DFT results

DFT-PBEsol run on HfCoIr2Si4 (space group Pm), -3% biaxial strain in the (001) plane finished: lattice parameter along the a axis = 5.326 Å, b-axis lattice constant = 3.562 Å, cell parameter along the c axis = 5.950 Å, mass per unit volume = 11.02 g/cc, mean nearest-neighbour (NN) spacing = 2.333 Å, shortest center-to-vertex distance in the Co coordination polyhedron = 2.171 Å
PBE+D3 run on CdZn3S4 (space group P-43m), on the lattice of CdZn3Se4 finished: calculated band-gap energy = 1.3 eV [observed: Cd0.25Zn0.75S (alloy, P63mc): band gap 3.2 eV (film, optical absorption)]
GW (G0W0@PBE) run on LiSrP (space group P-62m) finished: calculated minimum vertical band gap = 2.170 eV
DFT-PBE run on cubic perovskite lead metastannate (space group Pm-3m), at 4 GPa, started as Pm-3m finished: mean atomic volume = 14 Å³/atom [observed: PbSnO3 (Fd-3m) at ambient pressure: volume 15.39 Å³/atom (diffraction)]
MACE-MPA-0 (machine-learned potential) run on BaPbSn2O6 (space group Amm2) finished: softest optical mode frequency at q = 0 (negative if unstable) = -41.49 cm^-1
PBEsol+D3(BJ) run on InGaAl2Se6 (space group P-3m1) finished: calculated band-gap energy = 0.0 eV
DFT-PBEsol run on aluminum monoxycarbide (space group P-6m2), at 3 GPa (remark: without LO-TO splitting) finished: top zone-centre optical mode = 768 cm^-1
DFT-PBEsol run on AuAlTe2 (space group P-3m1) finished: enthalpy of formation = -0.1 eV per atom
HSE03 run on In2AlAs3 (space group P3m1), -1% uniaxial strain along [1-100] finished: calculated band-gap energy = 0.9 eV
DFT-PBE run on La2MnAlS6 (space group P4/mmm) (remark: doubtful) finished: net magnetization = 0.4 Bohr magnetons per atom
PBE0@PBE run on HfZr3O8 (space group Amm2), +5.4% shear strain between [001] and [010] finished: calculated band-gap energy = 6.9 eV
DFT-PBEsol run on Ti3Ni3Al2 (space group Pm), -2% uniaxial strain along [001] finished: electronic density of states near the Fermi level (within about 0.2 eV) = 0.885 states/eV per atom, energy relative to the unstrained structure = 3.947 meV atom⁻¹, applied uniaxial stress (σ > 0 for tension) = -4.679 GPa
DFT-HSE06 run on Ga3AlAs4 (space group Pm), +4.5% shear strain between [001] and [100] finished: calculated band-gap energy = 1.1 eV [observed: Ga0.75Al0.25As (alloy, F-43m): band gap 1.81 eV (film, 300 K, direct, reflectivity)]
PET-MAD-S 1.6 (machine-learned potential) run on Mo6RhPt (space group P4/mmm) finished: enthalpy of formation = 0.0 eV per atom
DFT-PBE run on SiNb3C2N2 (space group P-6m2) finished: mean atomic volume = 11 Å³/atom
DFT (LDA) run on BaHI (space group P4/nmm), +3.38% shear strain between [100] and [001] finished: softest optical mode frequency at q = 0 (negative if unstable) = 64.39 cm^-1, average high-frequency dielectric constant = 5.022, orientationally averaged refractive index in the long-wavelength limit = 2.241
DFT-PBEsol run on Pr2O2S (space group P-3m1) finished: net magnetization = 0.8 Bohr magnetons per atom
DFT-r2SCAN run on Tl3CrF6 (space group Fm-3m) finished: largest atomic spin magnetic moment = 2.880 Bohr magnetons
DFT-PBEsol run on TaFePb2Si2 (space group C2/m) finished: electronic density of states near the Fermi level (within about 0.2 eV) = 0.594 states/eV per atom, spin polarization near EF = -25.14 %, largest atomic spin magnetic moment = 2.433 Bohr magnetons
PBE+D3(BJ) run on CdZnTe2 (space group P3m1) finished: GH = 15.60 GPa, Young's modulus (Voigt–Reuss–Hill average) = 42.15 GPa, C11 = 66.40 GPa, C12 = 38.76 GPa, C13 = 32.47 GPa
DFT (LDA) run on BaFeO3 (space group Pm-3m), +2.25% shear strain between [001] and [110] finished: electronic density of states near the Fermi level (within about 0.2 eV) = 0.243 states/eV per atom, spin polarization near EF = -28.63 %, largest atomic spin magnetic moment = 2.694 Bohr magnetons, energy relative to the unstrained structure = 2.355 meV atom⁻¹, shearing stress = 2.917 GPa
DFT-PBEsol run on chalcopyrite CuBS2, -2.4% biaxial strain in the (001) plane finished: static relative permittivity = 10
MACE-MPA-0 (machine-learned potential) run on CeCo2GeSi (space group I4mm) finished: enthalpy of formation = -0.7 eV per atom
DFT-r2SCAN run on NdRh3C (space group Pm-3m), -0.75% biaxial strain in the (001) plane (remark: doubtful) finished: electronic density of states near the Fermi level (within about 0.2 eV) = 0.151 states/eV per atom